DFT results

Within r2SCAN, a freestanding sheet of ordered TiS$_{1.5}$Se$_{0.5}$ (lattice fixed to that of Hf$_{2}$S$_{3}$Se) (remark: doubtful: the cells may differ in a second way, such as a distortion that only some of them made, so their differences needn't come from the stated change) is found to have an electron affinity of 5.61 eV.

Within PBE, K$_{4}$ZnCSe (R3m) (-1% equibiaxial strain in (0001)) is found to have a volume of 31.6 Å³/atom.

GaBP$_{2}$ (R3m) was studied in revPBE, where its mean electron effective mass equals 0.33 m_e.

ordered TiSi$_{0.5}$Ge$_{0.5}$ (Pmmm) (+1% equibiaxial strain in (001)) was studied in PBE, where its lattice constant a equals 3.702 Å, its lattice constant b equals 3.829 Å, its lattice constant c equals 4.388 Å, its density equals 5.243 g/cm³, its mean distance to the nearest neighbour equals 2.663 Å and its shortest distance from Ti to its first shell of neighbours equals 2.663 Å.

YPt$_{2}$InBi (P4/nmm) was studied in r2SCAN, where its volume equals 23.4 Å³/atom.

Within RPBE, Pb$_{3}$SiSe (P3m1) is found to have a density of states within about 0.2 eV of the Fermi level of 0.335 states/eV per atom.

Within PET-OMat-S (machine-learned potential), HfNbN$_{2}$ (Imma) is found to have a volume of 11.4 Å³/atom.

RuCoPdNi (Pmmm) (-3% equibiaxial strain in (001)) was studied in PBE, where its volume equals 12.6 Å³/atom.

AlGaO$_{3}$ (R32) was studied in HSE06@PBE, where its calculated smallest direct gap equals 5.968 eV. Experimentally, AlGaO3 (alloy, R-3c) has a band gap of 6.45 eV (film, XPS energy-loss onset).

GaNbC$_{2}$ (P6$_{3}$mc) was studied in PBEsol, where its formation energy equals 0.35 eV/atom.

ordered Sn$_{0.5}$Ge$_{0.5}$O$_{2}$ (Pmn2$_{1}$) (uniaxial [100] strain of +1.5%, laterally clamped) was studied in LDA, where its hole mass (harmonic mean over directions) equals 1.407 m_e, its energy relative to the unstrained cell equals 3.106 meV/atom and its uniaxial stress, positive in tension equals 6.583 GPa.

A freestanding sheet of TiGePTe$_{2}$ (strained +1% along both in-plane axes) was studied in PET-OMat-S (machine-learned potential), where its energy relative to the unstrained cell equals 1.251 meV/atom and its mean in-plane stress, positive in tension equals 0.829 N/m.